crystal; symmetry; system; method; result; measured
MgCdSn2Sb4; I-4; -; PET-OMAD-S (machine-learned potential); "elastic constant C44 26.07 GPa; Poisson's ratio (Hill average) 0.300; longitudinal speed of sound in a polycrystal 3.674 km/s; transverse speed of sound in a polycrystal 1.963 km/s; elastic Debye temperature 200.9 K"; -
ε-Fe3N; -; spins 90° spiral; WC; "largest spin moment on one atom 1.692 μB; energy relative to the parallel start 85.55 meV per Fe atom"; Fe3N (P6322): ordered moment = 2 μB (powder, for Fe, SQUID magnetometry)